Computed values

compound & symmetry & system & method & remark & result & experiment \\
\hline
Ti3Pt4Si4 & C2/m & gallium dopant on a silicon site (next to 6 Pt and 3 Ti), 1 out of 12 & r2SCAN & - & average DOS within approximately ±0.4 eV of the Fermi level 0.483 states/eV per atom & - \\
ScCo2Sn & P4/mmm & - & AM05 & - & average DOS within approximately ±0.4 eV of the Fermi level 0.645 states/eV per atom; spin polarisation near the Fermi level 4.02 %; max. atomic spin moment ms 0.538 μB & ScCo2Sn (Fm-3m): ordered moment = 0.55 μB (for Co, magnetization at 5 K) \\
Mo3Co2PtAl2 & Pm & - & r2SCAN & doubtful: the cells may be in different spin or electronic states, so their differences needn't come from the stated change & average DOS within approximately ±0.4 eV of the Fermi level 0.863 states/eV per atom & - \\
Ta4Mo2RuCo & R-3m & - & r²SCAN+rVV10 & - & average DOS within approximately ±0.4 eV of the Fermi level 0.401 states/eV per atom; spin polarisation near the Fermi level 27.62 %; max. atomic spin moment ms 1.514 μB & - \\
Nb2W2S5Se3 & P1 & - & HISS+SOC & - & average DOS within approximately ±0.4 eV of the Fermi level 0.249 states/eV per atom & - \\
RuCuO4 & Pnc2 & neutral vacant oxygen site (next to 2 Cu and 1 Ru), 24-atom simulation cell & HSE06 & - & average DOS within approximately ±0.4 eV of the Fermi level 0.319 states/eV per atom & - \\
TaVSi2As2 & P4mm & chromium dopant on a vanadium site, 1 out of 4 & HSE06 & - & average DOS within approximately ±0.4 eV of the Fermi level 0.189 states/eV per atom; spin polarisation near the Fermi level 0.01 %; total spin magnetic moment of the cell 1.581 μB; max. atomic spin moment ms 2.225 μB & - \\
ZrTa5Al2C4 & P-3m1 & vanadium dopant on a tantalum site (site 3 of 3), 1 out of 20 & r2SCAN & - & average DOS within approximately ±0.4 eV of the Fermi level 0.271 states/eV per atom & - \\